compound & symmetry & system & lab value & functional & remark & result \\
\hline
Y6Sb5Te & C2/m & - & - & r2SCAN+rVV10 & - & net magnetization 0.0 μB per atom \\
GaTaO$_4$ & No. 12 & - & - & r2SCAN & - & mean atomic volume 12 Å3/atom \\
CaMg7Zn4O12 & P3m1 & - & - & r2SCANh & - & mean atomic volume 10 Å3/atom \\
AgIn$_2$AsTe$_2$ & No. 119 & - & - & the study of doping limits (r2SCAN, against HSE06's band edges) & - & n-type Fermi-level pinning position below the conduction band edge -0.33 eV; p-type pinning energy relative to the VBM 0.09 eV; lower of the n-type and p-type doping limits -0.33 eV \\
YZr$_2$N$_3$ (01$\bar{1}$2) & No. 164 & - & - & r2SCAN & - & r2SCAN-calculated energy of nondissociative adsorption of H$_2$ -0.11 eV \\
MgZn4Te5 & I-4 & (312) surface & - & r2SCAN+rVV10 & - & E$_{vac}$ − E$_{VBM}$ (semilocal DFT) 5.53 eV; χ (semilocal DFT) 3.47 eV \\
minrecordite (CaZn(CO$_3$)$_2$) & - & - & - & HSE06 & - & theoretical lowest direct bandgap 7.12 eV \\
La$_3$ScO$_6$ & No. 206 & no spin & - & r2SCAN & - & ΔH$_f$ -3.6 eV atom⁻¹ \\
Ti35Sn & P-6m2 & - & - & r2SCAN & - & crystal density 4.76 g/cm^3; energy relative to the most stable decomposition products 33 meV atom⁻¹; cohesive energy 4.66 eV atom⁻¹; density of states at the Fermi level 0.92 per eV per atom \\
La$_3$Rh$_7$Pd$_2$ & No. 166 & - & - & r2SCAN & - & net magnetization 0.0 μB per atom \\
Al$_{10}$Si$_2$O$_{19}$ & No. 6 & start: r²SCAN & - & GW (G0W0 from r2SCAN) & - & theoretical electronic band gap 7.6 eV \\
W$_2$O$_5$ & No. 10 & - & - & r2SCAN & - & theoretical electronic band gap 0.0 eV \\
Tm2AlSi2 & Immm & (031) surface & - & r2SCAN & - & E$_{surf}$ 1.4 J/m² \\
Zr6Pd7Al16 & Fm-3m & - & - & r2SCAN+rVV10 & - & ΔH$_f$ -0.8 eV atom⁻¹ \\
1T-GeTe$_2$ (0001) & - & - & - & r2SCAN+rVV10 & - & workfunction 5.1 eV \\
La$_2$Ni$_2$Ag (151) & No. 65 & no spin & - & r2SCAN & - & E$_{surf}$ 0.9 J/m² \\
Ti$_2$Co$_5$GaB$_2$ (110) & No. 127 & - & - & r2SCAN & - & E$_{surf}$ 2.6 J/m² \\
Cs3Rb(O2)4 & I-42m & - & - & r2SCAN & the magnetic order is undecided & net magnetization 0.0 μB per atom \\
chalcopyrite CdGeP2 & I-42d & - & band gap 1.72 eV (chalcopyrite, 300 K, direct, undoped) & HSE06 & - & theoretical electronic band gap 1.6 eV \\
Cs2Pd2Hg & Immm & (100) surface, slab: large & - & r2SCAN & - & oxygen adsorption energy calculated with the r²SCAN functional 0.33 eV \\
LaAlSi & No. 109 & - & - & r2SCAN & - & crystal density 4.68 g/cm^3; energy relative to the most stable decomposition products -56 meV atom⁻¹; cohesive energy 4.81 eV atom⁻¹; density of states at the Fermi level 0.11 per eV per atom \\
Ti$_2$Fe$_3$Ir (10$\bar{1}$0) & No. 194 & slab: large & - & RPBE & - & DFT-RPBE adsorption energy E$_{ads}$ of O -2.559 eV \\
BiScTe$_3$ & No. 160 & - & - & HSE06 & - & theoretical electronic band gap 1.5 eV \\
MgZn$_2$Te$_3$ & No. 9 & - & - & the study of doping limits (r2SCAN, against HSE06's band edges) & - & n-type Fermi-level pinning position below the conduction band edge 0.38 eV; p-type pinning energy relative to the VBM -0.22 eV \\
GdCd3 & P63/mmc & (0001) surface & - & r2SCAN & - & E$_{surf}$ 0.8 J/m² \\
La$_2$MgNbO$_6$ & No. 14 & - & - & r2SCAN & - & mean atomic volume 13 Å3/atom \\
HfNi2Ir & P4/mmm & face: (1 1 1) & - & r2SCAN & - & surface energy of the most stable (111) termination 2.39 J/m²; Φ_(111) (most stable termination) 4.70 eV \\
La$_2$Al$_3$Si & No. 25 & - & - & r2SCAN & - & net magnetization 0.0 μB per atom \\
HfMn$_2$ & No. 194 & - & - & r2SCAN & - & mean atomic volume 16 Å3/atom \\
crednerite (CuMnO$_2$) & - & - & ordered moment 3.03 μB (for Mn, roughly, at 4 K, by neutron diffraction, on a powder) & r2SCAN+U+rVV10 & - & largest site-resolved magnetic moment 3.34 μ_B; magnetization 0.00 T; magnetic energy difference ΔE = E$_{other}$ − E$_{FM}$ (lowest-energy other order) -32 meV per magnetic atom \\
HfTa$_2$C$_3$ (010) & No. 71 & - & - & r2SCAN+rVV10 & - & E$_{surf}$ 2.1 J/m² \\
FeCo$_6$Si$_3$ & No. 11 & - & - & r2SCAN & - & theoretical electronic band gap 0.0 eV \\